{"compound": "wolframite-type nickel tungsten oxide (001) surface", "system": "9.8 Å thick film", "method": "PBEsol+U", "remark": "not the ground state", "highest spin moment of any atom [μ_B]": 1.728}
{"compound": "LiCoF4", "space_group": "P21/c", "method": "r2SCAN+rVV10", "remark": "not the ground state", "highest spin moment of any atom [μ_B]": 3.062, "measured": "ordered moment 3.62 μB (for Co, 2 K, neutron powder diffraction)"}
{"compound": "GeSi2N4", "space_group": "Cc", "system": "substitutional vanadium on the silicon site (site 1 of 2), 1 out of 8", "method": "DFT (PBE)", "remark": "doubtful", "highest spin moment of any atom [μ_B]": 0.697}
{"compound": "Sr2NiMoO6 (strontium nickel molybdate)", "space_group": "I4/m", "method": "DFT (r2SCAN)", "highest spin moment of any atom [μ_B]": 1.661, "measured": "ordered moment 1.88 μB (for Ni, 20 K, neutron powder diffraction)"}
{"compound": "ZnAlCrS4", "space_group": "Imma", "method": "r2SCAN+rVV10", "highest spin moment of any atom [μ_B]": 2.746}
{"compound": "CsCaBr3", "space_group": "P63/mmc", "system": "neutral Ca vacancy, 30-atom cell", "method": "DFT (r2SCAN)", "remark": "doubtful: the cell's symmetry or starting geometry may have kept it from a lower structure", "highest spin moment of any atom [μ_B]": 0.218}
{"compound": "Sc2MnGeTe5", "space_group": "P3m1", "method": "rev-vdW-DF2", "highest spin moment of any atom [μ_B]": 4.149}
{"compound": "Ni4MnCu3", "space_group": "I4/mmm", "method": "DFT (r2SCAN)", "highest spin moment of any atom [μ_B]": 3.671}
{"compound": "corundum-type chromic oxide", "method": "DFT (PBEsol)", "highest spin moment of any atom [μ_B]": 2.130, "measured": "ordered moment 2.76 μB (corundum, for Cr, extrapolated to 0 K)"}
{"compound": "CoCl2 (cobalt dichloride)", "space_group": "C2/m", "method": "rVV10", "highest spin moment of any atom [μ_B]": 2.475, "measured": "CoCl2 (rhombohedral, R-3m): ordered moment 3.1 μB (for Co, neutron diffraction)"}
{"compound": "CsNiCl3", "space_group": "P63/mmc", "method": "DFT (PBEsol)", "highest spin moment of any atom [μ_B]": 1.439, "measured": "ordered moment 0.9 μB (for Ni, neutron diffraction)"}
{"compound": "Co3O4", "space_group": "I41/amd", "system": "neutral Co vacancy (4-fold site), 28-atom cell", "method": "DFT (PBE)", "highest spin moment of any atom [μ_B]": 2.451}
{"compound": "Tl2FeGeTe4", "space_group": "I-42m", "system": "(100) surface, 4.1 Å film", "method": "DFT (PBEsol)", "highest spin moment of any atom [μ_B]": 3.172}
{"compound": "α-cristobalite silicon(IV) oxide", "space_group": "P41212", "system": "substitutional gallium on the silicon site (Ga(Si)), 1 out of 8", "method": "DFT (LDA)", "highest spin moment of any atom [μ_B]": 0.124}
{"compound": "TiVO4 (100) surface", "space_group": "P-421m", "system": "9.2 Å thick film", "method": "DFT (PBE)", "highest spin moment of any atom [μ_B]": 1.406}
{"compound": "KCrS2 (potassium chromium disulfide)", "space_group": "R-3m", "system": "(11-20) face, 3.6 Å thick film", "method": "DFT (LDA)", "highest spin moment of any atom [μ_B]": 2.952}
{"compound": "ordered Sn0.5Si0.5O2", "space_group": "C2221", "system": "neutral silicon vacancy defect (Vac(Si)), supercell of 24 atoms", "method": "DFT (r2SCAN)", "remark": "doubtful", "highest spin moment of any atom [μ_B]": 1.081}
{"compound": "WMoSeTe3", "space_group": "P3m1", "system": "neutral tungsten on the tellurium site (W(Te)) (site 2 of 3), supercell of 24 atoms", "method": "DFT (PBEsol)", "highest spin moment of any atom [μ_B]": 0.000}
{"compound": "Na5MnO4", "space_group": "Pmn21", "method": "PW91", "highest spin moment of any atom [μ_B]": 3.333}
{"compound": "ordered Zr0.25Ti0.75O2", "space_group": "C222", "system": "neutral titanium vacancy defect (Vac(Ti)) (site 2 of 2), supercell of 36 atoms", "method": "DFT (r2SCAN)", "highest spin moment of any atom [μ_B]": 0.988}
{"compound": "O3-type sodium thiochromite", "method": "DFT (PBEsol)", "highest spin moment of any atom [μ_B]": 2.682, "measured": "ordered moment 3 μB (O3-type layered, rhombohedral, for Cr, quoted experimental value)"}
{"compound": "gamma-aluminium hydride", "system": "substitutional germanium on the aluminum site (Ge(Al)) (site 2 of 2), doped with 8.33% germanium", "method": "r2SCAN+D3(BJ)", "highest spin moment of any atom [μ_B]": 0.164}
{"compound": "CrBr3 (chromic bromide)", "space_group": "R-3", "system": "freestanding sheet, 1L", "method": "rev-vdW-DF2", "highest spin moment of any atom [μ_B]": 2.904}
{"compound": "ReW3S6Se2", "space_group": "P3m1", "method": "hybrid DFT (HSE06)", "highest spin moment of any atom [μ_B]": 0.649}
{"compound": "CrI2Cl", "system": "freestanding sheet", "method": "WC", "highest spin moment of any atom [μ_B]": 2.781}
{"compound": "VCl3 (vanadium trichloride)", "space_group": "R-3", "method": "DFT (r2SCAN)", "highest spin moment of any atom [μ_B]": 1.863}
{"compound": "NaLi5MnCl8", "space_group": "Immm", "method": "hybrid DFT (HSE06)", "highest spin moment of any atom [μ_B]": 4.492}
{"compound": "MnBi2Se4", "space_group": "P-1", "method": "DFT (PBE)", "remark": "not the ground state", "highest spin moment of any atom [μ_B]": 4.604, "measured": "MnBi2Se4 (C2/m): ordered moment 3.45 μB (single crystal, for Mn, 4.2 K, single-crystal neutron diffraction)"}
{"compound": "cubic elpasolite Rb2KCrF6", "method": "DFT (PBE)", "highest spin moment of any atom [μ_B]": 2.808}
{"compound": "CoNiO3", "space_group": "R3c", "method": "DFT (PBEsol)", "highest spin moment of any atom [μ_B]": 0.706}
{"compound": "insoluble anhydrite (anhydrous calcium sulfate)", "system": "substitutional indium on the calcium site (In(Ca)), 1 out of 8", "method": "DFT (r2SCAN)", "remark": "doubtful", "highest spin moment of any atom [μ_B]": 0.286}
{"compound": "Ba2FeTaO6 (barium iron tantalate)", "space_group": "P4/mmm", "method": "hybrid DFT (HSE06)", "highest spin moment of any atom [μ_B]": 4.237}